Si6Ge5Sn (Cm) | GFN1-xTB (tight binding) | cell volume per atom 24 Å³ per atom
InGa4N5 (R3m), -1.5% biaxial strain in the (0001) plane | DFT (PBEsol) | cell volume per atom 12 Å³ per atom
Mg2ZrTiO6 (Pmm2) | DFT (PBEsol) | cell volume per atom 13 Å³ per atom
K3Ag3Bi2 (P-6m2) | DFT (PBEsol) | cell volume per atom 30 Å³ per atom
PbO (lead monoxide) (Cmce) | rev-vdW-DF2 | cell volume per atom 19 Å³ per atom; vs measured: PbO (P4/nmm): volume 19.67 Å³/atom (182 K, diffraction)
Sc3In2AlN6 (C2/m) | DFT (PBEsol) | cell volume per atom 11 Å³ per atom
SnGe (R3m) | DFT (PBEsol) | cell volume per atom 29 Å³ per atom
ordered In0.75Ga0.25P (P-43m), uniaxial strain ∥ [111]: -2% | PET-MAD-S 1.6 (machine-learned potential) | cell volume per atom 24 Å³ per atom
CdTiN2 (R-3m) | PET-OMat-S (machine-learned potential) | cell volume per atom 12 Å³ per atom
WAs (I4_1md) | DFT (PBEsol) | cell volume per atom 16 Å³ per atom
Ti3Ir3GeSi2 (P-62m), pressure: 12 GPa | DFT (PBEsol) | cell volume per atom 14 Å³ per atom
SnGe3O7 (C2) | r2SCAN meta-GGA | cell volume per atom 12 Å³ per atom
CuAu-I-type NiMn | PET-OMat-S (machine-learned potential) | cell volume per atom 12 Å³ per atom; vs measured: volume 11.89 Å³/atom (diffraction)
Cd3GeO4 (Cm) | r2SCAN+rVV10 | cell volume per atom 14 Å³ per atom
Mg2ZnO3 (C2/m), (001) in-plane biaxial strain of -1.5% | MACE-MPA-0 (machine-learned potential) | cell volume per atom 10 Å³ per atom
ZrMoS4 (P-6m2) | DFT-LDA | cell volume per atom 19 Å³ per atom
Zn4SSeTe2 (Pm) | Stillinger-Weber (force field) | cell volume per atom 25 Å³ per atom
rock-salt TaC (Fm-3m) | PET-OMAD-S (machine-learned potential) | cell volume per atom 11 Å³ per atom; vs measured: volume 11.04 Å³/atom (diffraction)
CoCu (P-6m2), +0.8% uniaxial strain along [11-20] | PET-OMat-S (machine-learned potential) | cell volume per atom 11 Å³ per atom
Ta2O5 (tantala) (Pmmn), (001) in-plane biaxial strain of +0.5% | DFT (PBE) | cell volume per atom 14 Å³ per atom; vs measured: unstrained Ta2O5 (Pmmm): volume 12.73 Å³/atom (diffraction)
PdAu (Imma) | DFT (PBEsol) | cell volume per atom 16 Å³ per atom
PbAlS2F (P4/mmm) | PET-MAD-S 1.6 (machine-learned potential) | cell volume per atom 18 Å³ per atom
MgZnTe2 (R3m) | DFT (PBEsol) | cell volume per atom 31 Å³ per atom
ordered In0.5Al0.5Sb (Cm) | PET-MAD-S 1.6 (machine-learned potential) | cell volume per atom 32 Å³ per atom
VTiSi2 (Cmmm), uniaxial strain ∥ [001]: +3% | DFT-LDA | cell volume per atom 13 Å³ per atom
NiCu3 (Cmmm) | EAM (force field) | cell volume per atom 12 Å³ per atom
ordered Ga0.75Al0.25As (Pmm2), uniaxial strain ∥ [100]: +1% | PET-OMAD-S (machine-learned potential) | cell volume per atom 23 Å³ per atom
hcp elemental silver | r2SCAN meta-GGA | cell volume per atom 17 Å³ per atom; vs measured: volume 17.81 Å³/atom (diffraction)
AlBP2 (P-3m1) | PBE+D3(BJ) | cell volume per atom 14 Å³ per atom
K2Fe12P7 (P-6) | DFT (PBE) | cell volume per atom 13 Å³ per atom
α-CsPbI3 (Pm-3m) | vdW-DF-cx | cell volume per atom 50 Å³ per atom; vs measured: CsPbI3 (Pnma): volume 47.46 Å³/atom (295 K, diffraction)
Cd3CTe (Pmmm), pressure: 4 GPa | DFT (PBE) | cell volume per atom 22 Å³ per atom